First-principles data

With r2SCAN, we obtain for rock-salt indium monoantimonide (ε_[111] = -1%, uniaxial) a volume of 28 Å³ per atom. Experimentally, unstrained InSb (F-43m) has a volume of 33.98 Å³/atom (diffraction).
With PBE, we obtain for CoNi3Si4 in Pm (+3% biaxial strain in the (010) plane) a largest Ni–ligand distance in the first coordination shell of 2.790 Å and a lattice strain perpendicular to the (010) planes of -4.771 %.
With PBE+D3(BJ), we obtain for Cu2Cd5 in P63/mmc (+1.5% uniaxial strain along [0001]) a DOS near EF (about ±0.4 eV) of 0.237 states/eV per atom.
With PBEsol, we obtain for Li2CdGeO4 in C2/m an electron effective mass m* of 0.36 mₑ.
With PBEsol, we obtain for Tl2SeBr6 in Fm-3m a lowest zone-center optical phonon frequency (negative if imaginary) of -29.04 1/cm.
Calculations on Al3As2Sb in P3m1 with PBE yield a volume of 26 Å³ per atom.
Calculations on lead hafnium titanium oxide (Pb2HfTiO6) in Pmm2 with PBE yield a volume of 14 Å³ per atom.
With LDA, we obtain for Zn2AsBr in R3m (ε_[11-20] = +0.75%, uniaxial) an a-axis length of 4.044 Å, a c lattice constant of 19.84 Å, a crystal density of 5.033 g/cm³, a mean nearest-neighbour (NN) spacing of 2.395 Å, a shortest center-to-vertex distance in the Zn coordination polyhedron of 2.311 Å and a largest Zn–ligand distance in the first coordination shell of 2.347 Å.
Calculations on CdPt7 in Fm-3m with PBEsol (remark: doubtful) yield a DOS near EF (about ±0.2 eV) of 1.095 states/eV per atom.
With vdW-DF2, we obtain for TiSi3C4 in P3m1 a hole effective mass (harmonic mean over directions) of 0.756 mₑ.
Calculations on ordered Ge0.25Si0.75 in R3m with PBE yield a volume of 21 Å³ per atom.
With PBEsol, we obtain for InAl2N3 in Cmc21 (+1.5% uniaxial strain along [001], other dimensions held) (remark: doubtful) a hole effective mass (harmonic mean over directions) of 0.655 mₑ.
With PBE, we obtain for the Ba-Co-Pd-Al compound Ba2CoPd4Al4 in Cmce an a-axis length of 10.01 Å, a b-axis lattice constant of 14.42 Å and a c lattice constant of 6.193 Å.
Calculations on In3Ga5Te3Se5 in P3m1 (under biaxial strain of -1.5% in the (0001) plane) with PET-OMat-S+D3(BJ) (machine-learned potential) yield a volume of 28 Å³ per atom.
Calculations on NbSi6C7 in R3m (biaxially strained by +2% in the (0001) plane, cell otherwise fixed) with r2SCAN yield a mean nearest-neighbour (NN) spacing of 1.918 Å, a shortest center-to-vertex distance in the Si coordination polyhedron of 1.893 Å and a largest Si–ligand distance in the first coordination shell of 1.933 Å.
Calculations on tungsten niobium carbide (WNbC) in P3m1 with PBEsol yield an E_form of -0.4 eV per atom.